First-principles data

formula  space group  case  method  remark  result  measured
nitratine (NaNO3)  No. 167  -  r2SCAN meta-GGA  doubtful  unit-cell parameter c 16.25 Å  a = 5.07, c = 16.822 Å
hcp Zn  -  +3% (11-20) biaxial strain  DFT (PBEsol)  doubtful  unit-cell parameter c 5.043 Å; shortest Zn–X distance (X in the first shell) 2.569 Å; maximum first-shell Zn–neighbour separation r_max 2.970 Å; (11-20) out-of-plane strain -0.902 %  unstrained Zn (hexagonal, P63/mmc): a = 2.665, c = 4.946 Å